Computed values

| Crystal | Symmetry | Case | Theory | Calculated min. direct gap [eV] | experimental value |
|---|---|---|---|---|---|
| ordered Ga$_{0.75}$Al$_{0.25}$N | Amm2, #38 | uniaxially strained by +1.5% along [001] | HSE06 | 3.448 | Ga0.75Al0.25N (alloy, P63mc): band gap 3.95 eV (film, 106 nm, 300 K, spectroscopic ellipsometry) |